DFT results

MnFeBO4 (Pnma) was studied in PBE+U, where its formation energy from the elements equals -2.23 eV atom⁻¹.

Ga2AlP3 (I-4m2) (uniaxial strain ε = +1% along [100]) was studied in MACE-MPA-0 (machine-learned potential), where its mean atomic volume equals 20.9 A^3/atom.

Within MACE-MPA-0 (machine-learned potential), PtCuNi (F-43m) (remark: without LO-TO splitting) is found to have a highest optical phonon frequency at Γ of 234 cm⁻¹.

Within PBEsol, NiAl (nickel monoaluminide) (C2/m) (under biaxial strain of +2% in the (010) plane) is found to have a calculated energy band gap of 0.00 eV. As measured, unstrained NiAl (CsCl structure, Pm-3m) has a band gap of 0 eV (metallic, no gap).

ordered CdS0.625Se0.375 (Pm) was studied in PBE+D3(BJ), where its calculated Eg^dir equals 1.107 eV.

rocksalt gallium monophosphide (Fm-3m) was studied in optB88-vdW, where its electronic DOS in a window of about ±0.2 eV centered on the Fermi energy equals 0.577 states/eV per atom and its mean Fermi velocity ⟨vF⟩ equals 7.975 10⁵ m/s.

GaVTe4 (P2/m) was studied in optB88-vdW, where its magnetization M equals 0.00 μB/atom.

Y2Te2S (R-3m) (in the Bi2Te2S lattice) was studied in PBE+D3(BJ), where its wavenumber of the lowest-lying optical phonon at the Brillouin zone centre (negative if imaginary) equals 47.94 cm⁻¹.

Within PBE, RuCoPdSi6 (Imm2) is found to have an electronic DOS in a window of about ±0.2 eV centered on the Fermi energy of 0.228 states/eV per atom.

Within PBE+D3(BJ), InGa3TeSe3 (P3m1) (under biaxial strain of -0.75% in the (0001) plane) is found to have a unit cell dimension a of 3.883 Å, a c of 16.40 Å, a density ρ of 5.338 g cm⁻³, an average nearest-neighbour interatomic distance of 2.538 Å, a distance from tellurium to the closest atom in its first coordination shell of 2.627 Å and a distance from tellurium to the furthest atom in its first coordination sphere of 2.627 Å.

CdSn5O6 (P4mm) was studied in rev-vdW-DF2, where its unit cell dimension a equals 3.897 Å, its c equals 14.27 Å, its density ρ equals 6.144 g cm⁻³ and its average nearest-neighbour interatomic distance equals 2.233 Å.

CdSnO2 (P4/nmm) (at 2 GPa) was studied in rev-vdW-DF2, where its unit cell dimension a equals 4.025 Å, its c equals 7.720 Å, its density ρ equals 6.988 g cm⁻³, its average nearest-neighbour interatomic distance equals 2.235 Å, its distance from tin to the closest atom in its first coordination shell equals 2.285 Å and its distance from tin to the furthest atom in its first coordination sphere equals 2.285 Å.

KI (potassium iodide) (P63/mmc) (external pressure of 1 GPa) was studied in GW (G0W0@PBE), where its calculated Eg^dir equals 5.945 eV. Experiment gives KI (Fm-3m) at ambient pressure a band gap of 6.3 eV (direct).

Within SevenNet-0 (machine-learned potential), Nb2OC (Imm2) is found to have a wavenumber of the lowest-lying optical phonon at the Brillouin zone centre (negative if imaginary) of 114.0 cm⁻¹.

Cd2MgTe3 (I-4m2) was studied in PBE, where its mean atomic volume equals 35.4 A^3/atom.

Within LDA, InAlAsSb (P3m1) (under biaxial strain of -0.75% in the (10-10) plane) is found to have a mean atomic volume of 27.6 A^3/atom.

ordered Sc0.5Ga0.5N (P4/mmm) was studied in WC, where its mean atomic volume equals 10.5 A^3/atom.

PdCo3 (P4/mmm) was studied in PBEsol, where its magnetization M equals 1.39 μB/atom.

Within PBEsol, B2 BeCo is found to have an electronic DOS in a window of about ±0.2 eV centered on the Fermi energy of 0.900 states/eV per atom, a mean Fermi velocity ⟨vF⟩ of 3.629 10⁵ m/s, a spin polarization near the Fermi level of -54.02 %, a maximum local spin moment of 0.407 μB, a direction-averaged Drude plasma frequency of 7.176 eV and a direction-averaged ρλ of 4.740 10⁻¹⁶ Ω m².

Within PET-OMAD-S (machine-learned potential), TaNbTe5 (Pm) (remark: without LO-TO splitting) is found to have a highest optical phonon frequency at Γ of 228 cm⁻¹.

Within PBE, TiNbN2 (C2/m) (remark: doubtful: it includes the strain energy of another functional's geometry) is found to have a formation energy from the elements of -1.35 eV atom⁻¹.

BaHfAl4 (F-43m) (+2% biaxial strain in the (111) plane) was studied in MACE-MPA-0 (machine-learned potential), where its mean atomic volume equals 21.3 A^3/atom.

Within PBE, Mg2ZrGeO6 (R3) is found to have a mean atomic volume of 10.9 A^3/atom.

wurtzite InN (P63mc) was studied in revPBE, where its mean atomic volume equals 16.4 A^3/atom. When InN (P63mc) is measured, the volume is 15.39 Å³/atom (diffraction).

Within MACE-MPA-0 (machine-learned potential), ordered Ge0.5Si0.5O2 (I-4) is found to have a formation energy from the elements of -2.38 eV atom⁻¹.

Within r2SCAN, Sn2C3Si3 (Cm) is found to have an average of the 4 shortest interatomic distances from the C site of 1.997 Å.

CoNiAl (P3m1) was studied in PET-OMat-S (machine-learned potential), where its formation energy from the elements equals -0.15 eV atom⁻¹.

Within PET-OMat-S+D3(BJ) (machine-learned potential), Sn5MgO6 (P4mm) (+1.6% biaxial strain in the (001) plane) is found to have a mean atomic volume of 17.3 A^3/atom.

NbMoCN (C2) (-3% biaxial strain in the (001) plane, other dimensions held) was studied in PBEsol, where its average nearest-neighbour interatomic distance equals 2.129 Å, its distance from carbon to the closest atom in its first coordination shell equals 2.130 Å and its distance from carbon to the furthest atom in its first coordination sphere equals 2.215 Å.

A free-standing 2D crystal of MoSTe (uniaxial strain εxx = -2%, x ∥ shortest lattice vector) was studied in Stillinger-Weber (force field), where its strain energy Es equals 3.165 meV/atom and its uniaxial stress as force per unit width (positive for tension) equals -1.568 N/m.

SnSi7C4Ge4 (P3m1) was studied in SevenNet-0 (machine-learned potential) (remark: without LO-TO splitting), where its highest optical phonon frequency at Γ equals 712 cm⁻¹.

ordered Mo0.5W0.5S2 (P-6m2) was studied in r2SCAN, where its calculated Eg^dir equals 1.573 eV. Experimentally, Mo0.5W0.5S2 (alloy, 2H, P63/mmc) has a smallest direct gap of 1.94 eV (80 K, reflectance spectroscopy).